First-principles data

- ScGe2NbO8 [I-4, No. 82], uniaxial [001] strain of +2%, laterally clamped: MACE-MPA-0 (machine-learned potential) E_strain 2.897 meV per atom, longitudinal stress in uniaxial tension (+) or compression (−) 4.310 GPa
- In4Al2B2Sb3As5 [C2]: PBEsol V/N 25.4 Å³ per atom
- SnSb [P4/mmm]: LAK V/N 31.2 Å³ per atom; vs measured: SnSb (Fm-3m): volume = 28.79 Å³/atom (diffraction)
- TiBiFe2O6 [R3]: PBE+U maximum site-projected spin moment 4.104 μ_B
- ordered Cd0.5Hg0.5Se [P3m1, No. 156], biaxially strained by +0.5% in the (0001) plane: HSE06 calculated bandgap energy 0.58 eV
- TaGe [F-43m, No. 216]: SevenNet-0 (machine-learned potential) (remark: without LO-TO splitting) ω_max(Γ) 264 cm-1
- ScCu2GaO4 [P-3m1]: SevenNet-l3i5 (machine-learned potential) lowest q = 0 optical phonon frequency ν_opt (minus sign if imaginary) 53.07 cm-1
- HfZrN2 [P4/mmm], at 9 GPa: PBE lowest q = 0 optical phonon frequency ν_opt (minus sign if imaginary) 181.1 cm-1
- Sn3Cd3Zn2O8 [C2, No. 5]: r²SCAN me* 0.91 m₀
- ScGdTe2 [R-3m, No. 166], uniaxial strain ∥ [1-100]: -1.6%: PBEsol magnetic moment per atom 1.69 μB per atom
- MoW3Se6Te2 [Pmm2, No. 25]: PET-OMat-S+D3(BJ) (machine-learned potential) E_f -0.46 eV per atom
- TiZrPtS6, ultrathin sheet, biaxial strain ε∥ = +3%: PBE+SOC VBM depth below vacuum 6.35 eV
- Li5PS4Cl2 [Amm2]: PBE me* 1.24 m₀
- Zr4CN2 [I4/mmm, No. 139], uniaxial [110] strain of +3%, laterally clamped: PBEsol ⟨dNN⟩ 2.273 Å, distance from zirconium to the closest atom in its first coordination shell 2.208 Å, distance from Zr to its farthest first-shell neighbor 2.323 Å
- Sc6GaN7 [Immm]: PBEsol E_f -1.79 eV per atom
- Li2HfWO6 [R3]: PW91 calculated Eg (direct) 3.079 eV